Ag2PbO2 (C2/c): calculated and measured properties

Volume. Calculations give 21.04 Å³/atom with vdW-DF2, 18.53 Å³/atom with PET-OMat-S (machine-learned potential), 17.18 Å³/atom with OFR2, 17.03 Å³/atom with DFT-PBEsol, 18.52 Å³/atom with CHGNet 0.3.0 (machine-learned potential), 17.67 Å³/atom with PET-MAD-S 1.6 (machine-learned potential), 17.68 Å³/atom with DFT-r2SCAN, 18.67 Å³/atom with DFT-PBE, 17.29 Å³/atom with AM05, 18.77 Å³/atom with MACE-MPA-0 (machine-learned potential), 17.06 Å³/atom with r2SCAN+rVV10, 19.48 Å³/atom with revPBE, 17.27 Å³/atom with WC and 18.38 Å³/atom with DFT-HSE06. Measurements give 17.30 Å³/atom (diffraction) and 17.34 Å³/atom (diffraction).